Computed values

According to r2SCAN meta-GGA, Sr3Cu20Sb11 in F-43m has a mean atomic volume of 18.5 Å^3/atom.
According to r2SCAN meta-GGA, TaNb6Au in Pm-3 has a mean atomic volume of 18.1 Å^3/atom.
At the r²SCAN+rVV10 level, Cs2NaCrF6 in R-3m shows a mean atomic volume of 16.5 Å^3/atom. Measurements on it find a volume of 16.88 Å³/atom (diffraction).
At the r2SCAN meta-GGA level, Ti4TaAl3 in I4/mcm shows a mean atomic volume of 17.0 Å^3/atom.
At the DFT (PBEsol) level, Zr2As3Se in P4mm shows a mean atomic volume of 18.9 Å^3/atom.
At the r2SCAN meta-GGA level, Gd3GaO in Pm-3m shows a mean atomic volume of 21.5 Å^3/atom.
At the DFT (PBEsol) level, Hf4InN in P2/m shows a mean atomic volume of 18.3 Å^3/atom.
According to r2SCAN meta-GGA, SmPd3Te4 in Pm-3n has a mean atomic volume of 26.5 Å^3/atom.
At the r2SCAN meta-GGA level, LiMgAlSe3 in Cm shows a mean atomic volume of 24.1 Å^3/atom.
According to r2SCAN meta-GGA, Hf2Ta2SiC3 in R3m (spin-restricted) has a mean atomic volume of 13.2 Å^3/atom.
According to r²SCAN+rVV10, Ta3Se4 in R-3 has a mean atomic volume of 22.8 Å^3/atom.
According to r2SCAN meta-GGA, Hf3CdN in Pm-3m has a mean atomic volume of 17.4 Å^3/atom.
At the r2SCAN meta-GGA level, SrPd3Al2 in P6/mmm shows a mean atomic volume of 18.5 Å^3/atom.
According to r2SCAN meta-GGA, AgInAl4Se8 in F-43m has a mean atomic volume of 22.7 Å^3/atom.
According to HSE06 hybrid DFT, Ca2Sn3O8 in R-3m has a mean atomic volume of 13.9 Å^3/atom.
At the r²SCAN+rVV10 level, Na2LiAlP2 in Ibam shows a mean atomic volume of 18.8 Å^3/atom. Experimentally, Na2LiAlP2 (Cmce) has a volume of 19.00 Å³/atom (diffraction).
According to r2SCAN meta-GGA, Yb3PbO in Pm-3m has a mean atomic volume of 22.0 Å^3/atom. In experiments on it, the volume is 22.94 Å³/atom (diffraction).
According to r2SCAN meta-GGA, Ca3Ag2Cl8 in R-3m has a mean atomic volume of 27.2 Å^3/atom.
According to r²SCAN+rVV10, Ga4Al2O9 in C2/m has a mean atomic volume of 10.0 Å^3/atom.
At the r²SCAN+rVV10 level, Mg2Al2Se3S2 in P-3m1 shows a mean atomic volume of 22.0 Å^3/atom.
At the r²SCAN+rVV10 level, spinel ZnSc2O4 shows a mean atomic volume of 11.8 Å^3/atom.
According to r2SCAN meta-GGA, Ta18IrGe11 in C2 (spin-restricted) has a mean atomic volume of 16.5 Å^3/atom.
At the r²SCAN+rVV10 level, Pb31MoSe32 in I4/mmm shows a mean atomic volume of 28.7 Å^3/atom.
At the r2SCAN meta-GGA level, Hg2InSb5 in Cm shows a mean atomic volume of 30.2 Å^3/atom.
According to r2SCAN meta-GGA, Fe4Al3Ge in P4/mmm has a mean atomic volume of 12.3 Å^3/atom.
According to r2SCAN meta-GGA, LuGaO3 in P63cm has a mean atomic volume of 11.9 Å^3/atom.
At the r2SCAN meta-GGA level, Tm7Ta8VC16 in P-1 shows a mean atomic volume of 12.4 Å^3/atom.
At the r2SCAN meta-GGA level, RbSc2Cl6 in C2/m shows a mean atomic volume of 30.4 Å^3/atom.
At the HSE06 hybrid DFT level, Cu2GeSe3 in Cc shows a mean atomic volume of 21.9 Å^3/atom. As measured, it has a volume of 21.48 Å³/atom (293 K, diffraction).
According to r2SCAN meta-GGA, Pd8Ge2Sb in C2/m has a mean atomic volume of 15.7 Å^3/atom.
According to r2SCAN meta-GGA, ScHf6N in C2/c has a mean atomic volume of 20.1 Å^3/atom.
According to rev-vdW-DF2, ordered InTe0.5S0.5 in P3m1 has a mean atomic volume of 37.3 Å^3/atom.